As measured, BaYMn2O6 (P2) has a volume of 11.58 Å³/atom (diffraction). BaYMn2O6 in Fm-3m, no. 225 was studied in r2SCAN, where its V/N equals 11.5 A^3/atom. Measurements on BaF2 (Fm-3m) find a volume of 19.86 Å³/atom (diffraction). barium fluoride in P4/nmm, no. 129 was studied in r2SCAN, where its V/N equals 18.1 A^3/atom. Ti4Ta5C8O2 in P-3m1 was studied in r²SCAN+rVV10, where its V/N equals 11.1 A^3/atom. Within r2SCAN, CoMnS2 in Pmn2_1, no. 31 is found to have a V/N of 19.5 A^3/atom. Within r²SCAN+rVV10, technetium tetrafluoride in Cmce, no. 64 is found to have a V/N of 12.4 A^3/atom. Within r²SCAN+rVV10, RaIBr in F-43m, no. 216 is found to have a V/N of 45.2 A^3/atom. MoAl9 in P6_3/m, no. 176 was studied in r2SCAN, where its V/N equals 17.4 A^3/atom. AsClF4 in Cmcm, no. 63 was studied in r²SCAN+D4, where its V/N equals 17.4 A^3/atom.